DFT results

[HSE06] F₅RbS (space group No. 62): computed smallest direct band-gap energy E_g,dir = 6.50 eV, computed electronic band gap E_g with SOC included = 6.50 eV
[r2SCAN+rVV10] zinc-blende BrCu: calculated density = 5.38 g/cc, energy relative to competing phases = 52 meV atom⁻¹, cohesive energy per atom = 3.11 eV/atom [measured: density 5.17 g/cm³ (zincblende), cohesive energy 133 kcal/mol, or 2.88 eV per atom]
[Boltzmann equation in r2SCAN] IrO₁₂Y₆ (space group No. 148) (remark: without scattering by spins): max-to-min anisotropy ratio of the phonon thermal conductivity at 300 K from r²SCAN BTE calculations = 1.25, r2SCAN BTE phonon thermal conductivity κ_ph in the direction of poorest heat conduction at 300 K = 5.01 W/m-K, lattice thermal conductivity (κ_xx + κ_yy + κ_zz)/3 at 300 K (r2SCAN, BTE) = 5.42 W/m-K, direction-averaged κ_L (r2SCAN, 300 K, 50 nm grains) = 3 W/m-K
[HSE06 with spin-orbit coupling] SnNb2O6 (space group C2/c): minimum direct gap minus fundamental gap from HSE06 with spin-orbit coupling = 0.13 eV, HSE06 energy gap without minus with spin-orbit interaction = 0.01 eV
[r2SCAN] Ba2Cu3Sn5 (space group Ibam): avg. imaginary dielectric constant from band-to-band transitions (800–2500 nm) = 29.7, spectrally averaged (700–1350 nm) volume-normalised absorption of a small nanosphere in water = 6.5 μm² per μm³, spectrally averaged (400–700 nm) volume-normalised absorption of a small nanosphere in water = 16.4 μm² per μm³
[r2SCAN] In₁₁S₁₆ (space group No. 115), (110) face: ionisation energy = 5.96 eV
[HSE06 with spin-orbit coupling] pyrite-type MgTe2 (space group Pa-3): E_inv (HSE06, negative for inverted bands) = 1.76 eV, bandgap calculated using HSE06 with SOC = 1.76 eV, HSE06 topologically non-trivial gap = 0.00 eV
[HSE06+D3] CuPt-ordered GaAs₀.₅P₀.₅ (space group No. 160): magnetic moment = 0.00 μB per atom
[isotropic Eliashberg theory in r2SCAN] Zr4N5 (space group C2/m): isotropic Eliashberg T_c = 8.0 K
[HSE06 with independent particles, at long wavelengths] GaO₃Si (space group No. 162): long-wavelength birefringence in the independent-particle approximation with HSE06 bands = 0.040, zero-frequency refractive index n(0) from HSE06 bands in the IPA = 1.75
[r2SCAN] Al₂Cu₂STe₃ (space group No. 5): V/N = 24.9 Å³/atom
[r2SCAN] SrCu2GeS4 (space group P3221): V/N = 20.7 Å³/atom [measured: SrCu2GeS4 (P32): volume 20.81 Å³/atom (diffraction)]
[r2SCAN+D4] Pt₂S₃ (space group No. 65): magnetic moment = 0.00 μB per atom
[r2SCAN+rVV10] CN₂O₄Pr₂Si (space group No. 2) (remark: 4f moments left out): magnetic moment = 0.00 μB per atom
[r2SCAN] Ga₃Y₅ (space group No. 193), (0001) face: vacuum work function = 2.88 eV
[evGW0] AsInTeZn (space group No. 160): computed band gap = 1.19 eV
[r2SCAN] Zr2CuSi4 (space group Cmcm), (151) surface: specific surface energy = 1.78 J/m2
[optB86b-vdW] α-GeSe: magnetic moment = 0.00 μB per atom
[r2SCAN with the coupling to phonons] Pd₃Se₂ (space group No. 155): Sommerfeld constant from r2SCAN with any spin-orbit coupling correction included = 5.43 mJ/(mol K²)
[r2SCAN, for the best-conducting or the mean polarisation] Ru₂ScTi (space group No. 225) (remark: above a zero of ε1 at 1.20 eV that is too damped to count): E_pl of the lowest plasmon mode (best-conducting or average polarization) = 11.22 eV
[r2SCAN] K₂SbSn (space group No. 57): V/N = 36.0 Å³/atom
[Boltzmann equation in r2SCAN] AlSiCN (space group P3m1): fractional contribution of intermode tunnelling to κ_ph at T = 300 K from the phonon Boltzmann equation in r2SCAN = 0.02 %, max-to-min anisotropy ratio of the phonon thermal conductivity at 300 K from r²SCAN BTE calculations = 1.44, r2SCAN BTE phonon thermal conductivity κ_ph in the direction of poorest heat conduction at 300 K = 231.82 W/m-K, r2SCAN BTE mode-averaged phonon linewidth normalized by frequency at 300 K = 0.19 %, lattice thermal conductivity (κ_xx + κ_yy + κ_zz)/3 at 300 K (r2SCAN, BTE) = 300.24 W/m-K, direction-averaged κ_L (r2SCAN, 300 K, 20 nm grains) = 29.69 W/m-K
[r2SCAN] AgGa₅S₈ (space group No. 111): ε_∞ (r2SCAN) = 5.62
[Boltzmann equation in the hybrid HSE06] CaCoLa₂O₆ (space group No. 148) (remark: without scattering by spins): ratio of κ_L along the most conductive direction to that along the least conductive at 300 K (Boltzmann transport, HSE06) = 1.11, lowest directional lattice thermal conductivity at 300 K from the Boltzmann transport equation with HSE06 = 2.14 W/m-K, average lattice thermal conductivity at 300 K (HSE06) = 2.27 W/m-K